DFT results

rhombohedral sodium calcium niobium nitride (NaCa<sub>3</sub>Nb<sub>4</sub>N<sub>8</sub>) [R-3m] / r2SCAN / volume per atom 12 Å³ per atom
triclinic Cs<sub>4</sub>KBaNi<sub>6</sub>O<sub>12</sub> [P-1] / r2SCAN+U / volume per atom 17 Å³ per atom
D03 Fe<sub>3</sub>Be / r2SCAN / volume per atom 11 Å³ per atom
orthorhombic Ag<sub>2</sub>CdGeO<sub>4</sub> [Pmn2<sub>1</sub>] / r2SCAN / volume per atom 15 Å³ per atom
hexagonal lithium silver selenide (LiAgSe) [P6<sub>3</sub>/mmc] / r2SCAN+D4 / volume per atom 19 Å³ per atom
tetragonal ordered Mg<sub>0.25</sub>Zn<sub>0.75</sub>Se [I-42m] / r2SCAN / volume per atom 24 Å³ per atom
TlW2SbO8 [P-1] / r2SCAN / volume per atom 16 Å³ per atom
LiFe2AlRh2O8 [P43212] / r2SCAN+U / volume per atom 10 Å³ per atom
rhombohedral potassium protactinium oxide (KPaO<sub>3</sub>) [R-3c] / r2SCANh / volume per atom 16 Å³ per atom
tetragonal TiGeO<sub>4</sub> [I-4] / HSE06 / volume per atom 21 Å³ per atom
tetragonal rubidium iridium boride (RbIr<sub>2</sub>B<sub>2</sub>) [I4/mmm] / r2SCAN / volume per atom 19 Å³ per atom
Zr2TaB6 [P6/mmm] / r2SCAN / volume per atom 10 Å³ per atom
orthorhombic lanthanum platinum germanide (LaPtGe<sub>2</sub>) [Immm] / r2SCAN / volume per atom 21 Å³ per atom
monoclinic indium iodide (InI<sub>3</sub>) [C2/m] / r2SCAN / volume per atom 42 Å³ per atom
Bi4Ti3O12 [I-43d] / r2SCAN+U / volume per atom 17 Å³ per atom [expt.: Bi4Ti3O12 (Fmmm): volume 12.97 Å³/atom (diffraction)]
(OF3)(PF6) [R3] / r2SCAN+rVV10 / volume per atom 13 Å³ per atom
KAgSe2 [P4/mbm] / r2SCAN+rVV10 / volume per atom 27 Å³ per atom
rhombohedral InGeS [R-3m] / r2SCAN+rVV10 / volume per atom 25 Å³ per atom
orthorhombic magnesium cobalt boride (MgCoB<sub>4</sub>) [Pbam] / r2SCAN / volume per atom 8 Å³ per atom
orthorhombic YSbSe<sub>3</sub> [Pnma] / r2SCAN / volume per atom 27 Å³ per atom
hexagonal cesium vanadium tungsten sulfide (CsVW<sub>2</sub>S<sub>6</sub>) [P-62m] / r2SCAN+rVV10 / volume per atom 24 Å³ per atom
hexagonal ordered W<sub>0.5</sub>Mo<sub>0.5</sub>Se<sub>2</sub> [P-6m2] / HSE06+D3 / volume per atom 19 Å³ per atom
hexagonal yttrium tungsten boride (YWB<sub>4</sub>) [P6/mmm] / r2SCAN / volume per atom 10 Å³ per atom
orthorhombic potassium aluminum oxide (KAlO<sub>2</sub>) [Pna2<sub>1</sub>] / r2SCAN+rVV10 / volume per atom 14 Å³ per atom [expt.: KAlO2 (Pbca): volume 14.35 Å³/atom (diffraction)]
trigonal bismuth magnesium tin sulfide (Bi<sub>2</sub>MgSnS<sub>5</sub>) [P3m1] / r2SCAN / volume per atom 25 Å³ per atom
Bi4Se3 [R-3m] / HSE06+D3 / volume per atom 29 Å³ per atom [expt.: volume 30.08 Å³/atom (diffraction)]
triclinic Li<sub>2</sub>Cd<sub>3</sub>GeTe<sub>3</sub>SeS<sub>2</sub> [P1] / r2SCAN+rVV10 / volume per atom 27 Å³ per atom
YAu2Be2 [P4/nmm] / PBEsol / volume per atom 16 Å³ per atom
hexagonal sodium silver indium oxide (NaAgIn<sub>2</sub>O<sub>4</sub>) [P6<sub>3</sub>/mmc] / r2SCAN / volume per atom 14 Å³ per atom
orthorhombic SnB<sub>4</sub>S<sub>7</sub> [Pmn2<sub>1</sub>] / r2SCAN / volume per atom 16 Å³ per atom
rhombohedral copper titanium selenide (Cu<sub>4</sub>TiSe<sub>4</sub>) [R3m] / HSE06 / volume per atom 21 Å³ per atom
Sc2W3O12 [Pbcn] / r2SCAN / volume per atom 18 Å³ per atom [expt.: volume 18.19 Å³/atom (150 K, diffraction)]